DFT results

Measurements on NiTiO3 (R-3) find a saturation moment per atom of 0.446 μB (in a saturating field, 1.5 K, pulsed-field magnetisation). DSH predicts that ilmenite NiTiO3 (remark: not the ground state) has a magnetic moment of 0.40 μB per atom.